First-principles data

We ran GGA-PBEsol on orthorhombic perovskite monostrontium ruthenate and found that its average volume per atom is 12 Å³ per atom. In experiments on SrRuO3 (Pnma), the volume is 12.08 Å³/atom (diffraction).
When LaFeNi4 [P-6m2] (-1.2% biaxial strain in the (11-20) plane) is calculated with GGA-PBEsol, the average volume per atom is 14 Å³ per atom.
When ZnMgO2 [Pmn2_1] (+2% uniaxial strain along [010]) is calculated with PET-OMat-S (machine-learned potential), the average volume per atom is 13 Å³ per atom.
We ran GFN1-xTB (tight binding) on NbW3S8 [P-6m2] (-1% uniaxial strain along [0001]) and found that its average volume per atom is 17 Å³ per atom.
We ran GGA-PBEsol on ZnCdMg2O4 [R-3m] and found that its average volume per atom is 10 Å³ per atom.
When Al4PtTi3 [Pm] is calculated with GGA-PBEsol, the average volume per atom is 15 Å³ per atom.
When anti-Ruddlesden-Popper Ba4Sb2O [I4/mmm] (-3% uniaxial strain along [110]) is calculated with MACE-MPA-0 (machine-learned potential), the average volume per atom is 37 Å³ per atom. Measurements on unstrained Ba4Sb2O (I4/mmm) find a volume of 33.55 Å³/atom (diffraction).
We ran DFT-LDA on K2LiVS4 [Fddd] (-2% biaxial strain in the (001) plane) and found that its average volume per atom is 23 Å³ per atom.
When LaYO3 [P3m1] is calculated with SevenNet-l3i5+D3(BJ) (machine-learned potential), the average volume per atom is 15 Å³ per atom.
When Zn2Hg3SeTe4 [R3m] (-0.5% biaxial strain in the (0001) plane) is calculated with GGA-PBEsol, the average volume per atom is 30 Å³ per atom.
When MoW4N5 [P-6m2] (+0.5% uniaxial strain along [0001]) is calculated with GGA-PBEsol, the average volume per atom is 10 Å³ per atom.
We ran GGA-PBEsol on YB6 [Pm-3m] and found that its average volume per atom is 10 Å³ per atom.
We ran PET-OMat-S (machine-learned potential) on Ni5PtFe2 [Pmmm] (-2.4% biaxial strain in the (100) plane) and found that its average volume per atom is 11 Å³ per atom.
When potassium trichlorocadmate [Pm-3m] is calculated with r2SCAN+rVV10, the average volume per atom is 28 Å³ per atom.
We ran PET-OMat-S+D3(BJ) (machine-learned potential) on SnZrBa2O6 [P4/mmm] (+0.5% biaxial strain in the (001) plane) and found that its average volume per atom is 15 Å³ per atom.
When LiInO [C2/m] is calculated with GGA-PBE, the average volume per atom is 17 Å³ per atom.
We ran DFT-LDA on Sc2NF2Br [P-6m2] and found that its average volume per atom is 14 Å³ per atom.
We ran GFN1-xTB (tight binding) on SnSiGe2 [R-3m] (+1.5% biaxial strain in the (0001) plane) and found that its average volume per atom is 26 Å³ per atom.
When Pb2SSe [P4/nmm] is calculated with GGA-PBEsol, the average volume per atom is 27 Å³ per atom.
When zinc silicon nitride [P3m1] is calculated with DFT-LDA, the average volume per atom is 10 Å³ per atom.
When BaS [P63/mmc] (started as NiAs type) is calculated with GGA-PBE, the average volume per atom is 34 Å³ per atom. When BaS (Fm-3m) is measured, the volume is 32.58 Å³/atom (diffraction).
We ran DFT-LDA on bracewellite (HCrO2) and found that its average volume per atom is 8 Å³ per atom. As measured, HCrO2 (Pmn21) has a volume of 7.82 Å³/atom (diffraction).
We ran WC on Ge2N2O [Cc] (+0.5% uniaxial strain along [010]) and found that its average volume per atom is 13 Å³ per atom. When unstrained Ge2N2O (Cmc21) is measured, the volume is 13.68 Å³/atom (diffraction).
We ran GGA-PBE on GdNaO2 [I4_1/amd] (+3% biaxial strain in the (001) plane) and found that its average volume per atom is 15 Å³ per atom. In the lab, unstrained GdNaO2 (I41/amd) shows a volume of 14.28 Å³/atom (diffraction).